DFT results

* orthorhombic Ti2Rh2Co2ZnAl (Imma, No. 74): PBEsol volume 12.8 Å³/atom
* orthorhombic Hf2B3C (Imm2, No. 44): PBEsol volume 9.4 Å³/atom
* hexagonal ZrTe2 (zirconium ditelluride) (P6_3mc, No. 186): r²SCAN+rVV10 volume 31.8 Å³/atom
* monoclinic W2MoCo2Ni7 (C2/m, No. 12), -1.5% biaxial strain in the (010) plane: CHGNet 0.3.0 (machine-learned potential) volume 11.7 Å³/atom
* cubic CoIn4 (Im-3m, No. 229): HSE06 volume 23.6 Å³/atom
* cubic La3Cu3Sb4 (I-43d, No. 220), at 6 GPa: MS-PBEl volume 22.1 Å³/atom
* orthorhombic AlBiTe (Pnma, No. 62): LAK volume 35.8 Å³/atom
* Cd4SnSe5 (I4/mmm), +0.75% uniaxial strain along [110]: PET-OMat-S (machine-learned potential) volume 24.6 Å³/atom
* W3S2Se2Te2 (P3m1), at 1.5 GPa: HSE06+D3 volume 20.6 Å³/atom
* monoclinic InHOSe (P2_1/m, No. 11): r2SCAN volume 17.1 Å³/atom
* Ba3Sc2O7 (I4/mmm): SCAN+rVV10 volume 15.6 Å³/atom
* triclinic C7H5Br2NO2 (P-1, No. 2), at 3 GPa: rVV10 volume 10.5 Å³/atom [experimental value: C7H5Br2NO2 (P-1) at ambient pressure: volume = 12.35 Å³/atom (293 K, diffraction)]
* ZrIrSi (P-62m): PET-OMat-S (machine-learned potential) volume 16.1 Å³/atom
* orthorhombic LiVPO (Pmma, No. 51): PET-OMat-S (machine-learned potential) (remark: doubtful: it relaxed to a cell whose proportions differ from the given one's by over 8%) volume 14.2 Å³/atom
* cubic ordered Hf0.5Zr0.5Fe2 (F-43m, No. 216): PET-OMat-S (machine-learned potential) volume 14.2 Å³/atom
* FrLiHgS2 (I-4m2): HSE06 volume 26.8 Å³/atom
* hexagonal V5Ge3 (P6_3/mcm, No. 193), +2% uniaxial strain along [1-100]: PET-OMat-S (machine-learned potential) (remark: doubtful: this method may have relaxed the cell to another structure than the given one) volume 14.1 Å³/atom [experimental value: unstrained V5Ge3 (P63/mcm): volume = 14.23 Å³/atom (diffraction)]
* cubic La3RuSn (Pm-3m, No. 221), at 1 GPa: optPBE-vdW volume 32.2 Å³/atom
* pyrochlore-type scandium disilicate: rSCAN volume 9.1 Å³/atom [experimental value: Sc2Si2O7 (C2/m): volume = 11.47 Å³/atom (diffraction)]
* orthorhombic Rb2SiSb2 (Ibam, No. 72), +0.5% biaxial strain in the (010) plane: MACE-MPA-0 (machine-learned potential) volume 39.9 Å³/atom
* rhombohedral Pd2Se3 (R-3m, No. 166): r²SCAN+rVV10 volume 19.6 Å³/atom
* C22H14N2 (P21/c), at 3 GPa: HSE06+D3(BJ) volume 8.0 Å³/atom [experimental value: C22H14N2 (P21/c) at ambient pressure: volume = 9.59 Å³/atom (293 K, diffraction)]
* orthorhombic Si2CN4 (Aea2, No. 41), -1% uniaxial strain along [010]: r2SCAN volume 13.2 Å³/atom
* rhombohedral ZrTiSnS6 (R3, No. 146), +1% biaxial strain in the (0001) plane: HSE06+D3 volume 22.5 Å³/atom
* trigonal TlGaSTe (P3m1, No. 156), +2% biaxial strain in the (0001) plane: vdW-DF3-opt1 volume 29.2 Å³/atom
* orthorhombic RbLi2BrCl2 (Immm, No. 71): SevenNet-l3i5 (machine-learned potential) volume 25.4 Å³/atom
* ScNi2 (Fd-3m), -2% uniaxial strain along [001]: r²SCAN+rVV10 volume 13.2 Å³/atom [experimental value: unstrained ScNi2 (Fd-3m): volume = 13.72 Å³/atom (diffraction)]
* cubic Cs2InCrBr6 (Fm-3m, No. 225): r2SCAN (remark: not the ground state) volume 35.0 Å³/atom
* tetragonal Pb2CdSnTe4 (P4mm, No. 99), P4mm order with 29% unlike pairs: PET-MAD-S 1.6 (machine-learned potential) volume 32.8 Å³/atom
* triclinic C20H16Br4FeS8Se8 (P-1, No. 2), +1% uniaxial strain along [010]: r²SCAN+D3(BJ) volume 15.8 Å³/atom
* triclinic C2H7N3O2 (P-1, No. 2), at 4 GPa: r²SCAN+D3(BJ) volume 6.8 Å³/atom [experimental value: C2H7N3O2 (P-1) at ambient pressure: volume = 7.98 Å³/atom (293 K, diffraction)]
* LiAgPbSe2 (P2/c): HSE06 volume 24.9 Å³/atom